Crystal & Symmetry & Method & Calculated band gap [eV] & experimental value \\
\hline
K4Ba2Bi2O & I4/mmm & HSE06 hybrid DFT & 1.2 & - \\
BeSiS & No. 62 & HSE06 hybrid DFT & 1.8 & - \\
anti-CdCl2-type Cs$_2$O & - & an optimally tuned hybrid with spin-orbit coupling & 2.6 & band gap = 2.0 eV (n-type) \\
Ba$_2$LaSbO$_6$ & No. 148 & HSE06 hybrid DFT & 5.9 & - \\
Tl$_2$Hg(SeO$_3$)$_2$ & No. 166 & r2SCAN meta-GGA & 2.5 & - \\
KAsS2 & C2/c & r2SCAN meta-GGA & 2.0 & - \\
NaAlI4 & I41/a & r2SCAN+rVV10 & 3.6 & - \\
Ba$_4$AsNTe & No. 107 & r2SCAN+rVV10 & 0.5 & - \\
scheelite-type YPO$_4$ & - & HSE06 hybrid DFT & 7.3 & YPO4 (I41/amd): optical gap = 8.55 eV (powder, 7 K, exciton peak in VUV luminescence excitation spectrum) \\
Sr$_2$Zn$_2$I & No. 194 & r2SCAN+rVV10 & 0.0 & - \\
KNaB$_{10}$C$_2$ & No. 107 & an optimally tuned hybrid & 2.2 & - \\
Hg$_3$ZrTe$_2$Br$_6$ & No. 14 & HSE06 hybrid DFT & 3.1 & - \\
PtCuBe$_4$ & No. 160 & r2SCAN meta-GGA & 0.0 & - \\
BiPaO4 & R-3m & HSE06 hybrid DFT & 4.2 & - \\
Sc2(CN2)3 & P63/mcm & evGW0 & 5.2 & - \\
LiSbTeO$_6$ & No. 146 & HSE06 hybrid DFT & 3.2 & - \\
PbSnF$_4$ & No. 39 & HSE06 hybrid DFT & 4.3 & PbSnF4 (fluorite, Fm-3m): band gap = 3.5 eV (quenched to room temperature) \\
RbBiS$_2$ & No. 166 & HSE06 hybrid DFT & 2.0 & band gap = 1.36 eV (300 K, thermal gap) \\
SiP$_2$OF$_2$ & No. 1 & r2SCAN+rVV10 & 1.0 & - \\
Nowotny–Juza LiZnAs & - & HSE06 hybrid DFT & 1.5 & band gap = 1.5 eV (direct) \\
TlInBr$_2$ & No. 225 & HSE06 hybrid DFT & 1.9 & - \\
Hg$_2$(OH)Cl & No. 11 & HSE06 hybrid DFT & 3.2 & - \\
BiO(IO$_3$) & No. 29 & HSE06 hybrid DFT & 3.6 & optical gap = 3.13 eV (orthorhombic, powder, 298 K, indirect, UV-vis diffuse reflectance) \\
RbAu & No. 225 & HSE06 hybrid DFT & 2.6 & - \\